Compound & Symmetry & Case & Theory & Remark & Result & measured \\
\hline
Zn5HgSe6 & P3m1 & - & LAK & - & computed smallest direct gap 1.322 eV & - \\
Al$_{3}$As$_{2}$Sb & I-4m2, #119 & - & PET-MAD-S 1.6 (machine-learned potential) & - & min. optical phonon freq. at Γ (imag. as negative) 74.91 cm-1 & - \\
MnSiN2 & Cm & -1.5% uniaxial strain along [001] & PBEsol & - & lattice parameter a 4.941 angstrom; b-axis length 2.838 angstrom; cell length c 5.346 angstrom; ρ 4.920 g/cm³; average nearest-neighbor distance 1.768 angstrom; shortest Si–X distance (X in the first shell) 1.698 angstrom & unstrained MnSiN2 (β-NaFeO2 type, Pna21): density 4.22 g/cm³ (directly measured, not X-ray) \\
PbSrRu$_{2}$O$_{6}$ & P4mm, #99 & - & PBE & - & volume 12.6 Å³/atom & - \\
ordered Sn$_{0.25}$Si$_{0.75}$O$_{2}$ & C2, #5 & - & PBE & - & ρ 2.796 g/cm³; average nearest-neighbor distance 1.657 angstrom; lattice parameter a 7.332 angstrom; b-axis length 7.303 angstrom; cell length c 7.342 angstrom; β (conventional cell) 90.44 deg & - \\
MnFeCo$_{2}$Pt$_{2}$Ni$_{2}$ & P4/mmm, #123 & +1.2% biaxial strain in the (001) plane & r²SCAN & - & computed band gap E$_{g}$ 0.00 eV & - \\
CdPb$_{2}$Te$_{3}$ & P-3m1, #164 & - & SevenNet-l3i5 (machine-learned potential) & - & volume 33.1 Å³/atom & - \\
BiRuO$_{3}$ & R3m, #160 & - & MACE-MPA-0 (machine-learned potential) & - & Voigt–Reuss–Hill shear modulus 42.71 GPa; modulus of elasticity (Hill average) 114.3 GPa; elastic constant C$_{11}$ 179.9 GPa; elastic constant C$_{12}$ 97.88 GPa; elastic constant C$_{13}$ 85.45 GPa; elastic constant C$_{33}$ 163.1 GPa & - \\
Cd3ZnS4 & P-43m & +1% biaxial strain in the (001) plane, other dimensions held & PBEsol & without LO-TO splitting & ω$_{max}$(Γ) 289 cm-1 & - \\
Cd$_{3}$SeTe$_{2}$ & P3m1, #156 & +2% uniaxial strain along [0001] & PBEsol & - & volume 32.5 Å³/atom & - \\
Pb2BiNbO6 & P4/mmm & - & LDA & - & D(E) averaged from about 0.2 eV below to about 0.2 eV above E$_{F}$ 0.197 states/eV per atom & - \\
ilmenite-type zinc metatitanate & R-3, #148 & - & LDA & - & hole conductivity effective mass (directional harmonic mean) 1.440 m₀ & - \\
CoGaF5 & Cmcm & - & PBE+U & - & highest spin magnetic moment among all atomic sites 2.810 Bohr magnetons & - \\
ZrNbTi$_{2}$O$_{8}$ & C222, #21 & - & PBEsol & - & highest spin magnetic moment among all atomic sites 0.121 Bohr magnetons & - \\
Ca2In3As3 & P4mm & -1% uniaxial strain along [110] & PBEsol & - & volume 23.0 Å³/atom & - \\
ZrPtSi$_{2}$ & Pmn2$_{1}$, #31 & +1.2% biaxial strain in the (001) plane & PBEsol & - & volume 15.7 Å³/atom & - \\
K$_{2}$Co$_{2}$Zn$_{4}$O$_{7}$ & Pnnm, #58 & - & PBE+U & - & volume 13.7 Å³/atom & - \\
BaSr$_{2}$Sn$_{3}$O$_{9}$ & P4/mmm, #123 & - & r2SCAN+rVV10 & - & m$_{e}$* 0.22 m₀ & - \\
tellurium (Te) & Pm-3m, #221 & +2% biaxial strain in the (001) plane & LDA & - & D(E) averaged from about 0.2 eV below to about 0.2 eV above E$_{F}$ 0.573 states/eV per atom; average band velocity magnitude at E$_{F}$ 15.19 10⁵ m/s; half-trace of the in-plane stress tensor (compression negative) 2.412 GPa & - \\
willemite-II silicon nitride & - & - & HSE06@PBE & - & computed smallest direct gap 5.703 eV & Si3N4 (γ, spinel, Fd-3m): band gap 5.05 eV \\
AlSi$_{2}$O$_{6}$ & C222, #21 & -2% biaxial strain in the (001) plane & MACE-MPA-0 (machine-learned potential) & - & volume 15.1 Å³/atom & - \\
C14 TiMn$_{2}$ & - & +1.2% biaxial strain in the (0001) plane & PBEsol & - & D(E) averaged from about 0.4 eV below to about 0.4 eV above E$_{F}$ 1.355 states/eV per atom; spin polarization P close to the Fermi level 7.65 %; highest spin magnetic moment among all atomic sites 0.376 Bohr magnetons & - \\
MgZn3O4 & Amm2 & -2.4% uniaxial strain along [010], other dimensions held & HSE06@PBE & - & computed band gap E$_{g}$ 3.05 eV & Mg0.25Zn0.75O (alloy, wurtzite, P63mc): band gap 3.8 eV (film, 300 K, optical absorption) \\
SnGeO4 & Immm & - & PBE & - & heat of formation -1.55 eV atom⁻¹ & - \\
Pt$_{3}$IrAl$_{4}$ & R3, #146 & - & r²SCAN & - & heat of formation -1.03 eV atom⁻¹ & - \\
ZrPtCo$_{2}$Si$_{4}$ & Pm, #6 & at 8 GPa & PBE & - & D(E) averaged from about 0.2 eV below to about 0.2 eV above E$_{F}$ 0.421 states/eV per atom & - \\
AgGaSeTe & P4mm & on the lattice of InGaSeTe & PBEsol & - & average band velocity magnitude at E$_{F}$ 5.728 10⁵ m/s & - \\
AlCu & R-3m, #166 & - & revPBE & - & ρ$_{0λ}$ within the basal plane 6.962 10⁻¹⁶ Ω m²; ρ × λ parallel to the c axis 10.32 10⁻¹⁶ Ω m² & - \\
LiZn2 & P63/mmc & - & PBE & doubtful & D(E) averaged from about 0.4 eV below to about 0.4 eV above E$_{F}$ 0.284 states/eV per atom & - \\
AlCo$_{6}$P$_{4}$ & P-6m2, #187 & - & PET-OMat-S (machine-learned potential) & - & Voigt–Reuss–Hill shear modulus 78.34 GPa; modulus of elasticity (Hill average) 208.6 GPa; elastic constant C$_{11}$ 338.8 GPa; elastic constant C$_{12}$ 140.9 GPa; elastic constant C$_{13}$ 154.9 GPa; elastic constant C$_{33}$ 281.8 GPa & - \\
ordered Sn$_{0.25}$Ge$_{0.25}$Si$_{0.5}$O$_{2}$ & P3, #143 & at 8 GPa & r²SCAN & - & volume 15.6 Å³/atom & - \\
Ag$_{3}$Al & Fm-3m, #225 & - & SevenNet-l3i5 (machine-learned potential) & - & volume 17.3 Å³/atom & - \\